Computed values

Al2PBi (I-42d), +3% uniaxial strain along [001], other dimensions held
functional: GGA-PBEsol
energy relative to the unstrained cell: 6.278 meV/atom
uniaxial stress, positive in tension: 2.626 GPa

KB2AsO6 (R-3, #148)
functional: SevenNet-l3i5 (machine-learned potential)
energy of formation: -1.93 eV per atom

Y4AsBiSb2 (Cmmm, #65)
functional: r²SCAN
lowest optical phonon at the zone centre (negative if imaginary): 66.11 cm⁻¹

Ti4ZrCu (P4/mmm, #123)
functional: SevenNet-l3i5 (machine-learned potential)
remark: doubtful: it relaxed to a cell whose proportions differ from the given one's by over 8%; without LO-TO splitting
top optical phonon: 205 cm⁻¹

In2C3N6 (C2/m, #12)
functional: GGA-PBEsol
bulk modulus: 97 GPa

MgLaScZrO (Pmmm, #47)
functional: GGA-PBEsol
remark: doubtful: the cell and its end members may not have kept one structure
energy of mixing from MgSc2ZrO and MgLa2ZrO in the P4/mmm structure: 69.02 meV/atom

NaCuGaBO4 (I-4, #82)
functional: r2SCAN+D4
volume: 9.9 Å³ per atom

Ni3Co2Cu (P-3m1, #164)
functional: r2SCAN+rVV10
density of states within about 0.2 eV of the Fermi level: 0.995 states/eV per atom
spin polarisation near the Fermi level: -68.84 %
largest spin moment on one atom: 2.091 μB

BaNi2As2 (P-3m1)
functional: r²SCAN
density of states within about 0.2 eV of the Fermi level: 0.580 states/eV per atom
Drude plasma energy (mean over directions): 4.435 eV
Drude plasma energy (in the basal plane): 4.732 eV
Drude plasma energy (along c): 3.774 eV
resistivity times mean free path, ρλ (mean over directions): 13.79 10⁻¹⁶ Ω m²
resistivity times mean free path, ρλ (in the basal plane): 12.06 10⁻¹⁶ Ω m²
observed: BaNi2As2 (I4/mmm): plasma energy 4.67 eV (single crystal, in the basal plane, 300 K, reflectance)

Pb4CdTe5 (I4/m)
functional: BLYP
volume: 37.0 Å³ per atom

HgZn4Te5 (P3m1)
functional: MACE-MPA-0 (machine-learned potential)
volume: 31.2 Å³ per atom

NaBaAgHfSe4 (I-4)
functional: HSE
calculated band gap: 2.41 eV

Y2InCu3O6 (C2/m, #12), under 8 GPa
functional: r²SCAN
lowest optical phonon at the zone centre (negative if imaginary): -55.23 cm⁻¹
mean electronic relative permittivity: 4.848
long-wavelength refractive index (mean over directions): 2.202

Sc2PdAg (Fm-3m, #225)
functional: MACE-MPA-0 (machine-learned potential)
lowest optical phonon at the zone centre (negative if imaginary): 45.69 cm⁻¹

Ga5PAs2Sb2 (Imm2, #44)
functional: HSE12s
remark: without LO-TO splitting
top optical phonon: 345 cm⁻¹

Ta2Ti2GeSi (P4mm, #99)
functional: GGA-PBEsol
lowest optical phonon at the zone centre (negative if imaginary): 82.77 cm⁻¹

Mg2SrO3 (P-3m1)
functional: PET-OMAD-S (machine-learned potential)
volume: 11.7 Å³ per atom

AgZn2InO4 (I-42m, #121), uniaxially strained by -3% along [110]
functional: GGA-PBEsol
lowest optical phonon at the zone centre (negative if imaginary): 32.15 cm⁻¹

ScCuAl2 (C2/m, #12)
functional: GGA-PBEsol
volume: 15.9 Å³ per atom

Ge4Sn2S4TeSe (Cm, #8), -1% biaxial strain parallel to (001)
functional: r²SCAN
remark: doubtful: it relaxed to a cell whose proportions differ from the given one's by over 8%
energy relative to the unstrained cell: 0.917 meV/atom
mean in-plane stress, positive in tension: -0.547 GPa

Rb2HgGeSe4 (I-4, #82)
functional: LDA
mean electron mass: 0.24 electron masses

Sr2AgAs (Fm-3m, #225)
functional: GGA-PBEsol
energy of formation: -0.71 eV per atom

AuAlSeS (P2, #3)
functional: GGA-PBEsol
remark: doubtful
static permittivity: 13.9

NbRuZn (P63/mmc)
functional: WC
calculated band gap: 0.00 eV

KCo2As2 (I4/mmm, #139)
functional: r²SCAN
remark: without LO-TO splitting
top optical phonon: 321 cm⁻¹

CsK2ScP2O8 (P-3m1, #164), uniaxially strained by +2.4% along [11-20]
functional: r²SCAN
mean transverse strain: -0.768 %

HfV3P2 (I4mm, #107)
functional: PET-OMat-S (machine-learned potential)
lowest optical phonon at the zone centre (negative if imaginary): 118.0 cm⁻¹

Mg3ZnTe4 (Cm, #8)
functional: GGA-PBEsol
highest zone-centre vibration of the computed cell: 280.6 cm⁻¹

Li2TlGaSe4 (I-4, #82)
functional: r²SCAN
static permittivity: 10.3

ThOHI (R-3m, #166)
functional: vdW-DF2
hole mass (harmonic mean over directions): 1.175 m_e
shear modulus (Hill average): 20.38 GPa
Young's modulus (Hill average): 51.76 GPa
elastic constant C11: 128.0 GPa
elastic constant C12: 30.72 GPa

InMgBi (F-43m, #216), under 3 GPa
functional: TASK
density of states within about 0.2 eV of the Fermi level: 0.276 states/eV per atom
mean Fermi velocity: 7.343 10⁵ m/s

Cs2CdTe2 (Ibam, #72)
functional: HSE
calculated smallest direct gap: 2.755 eV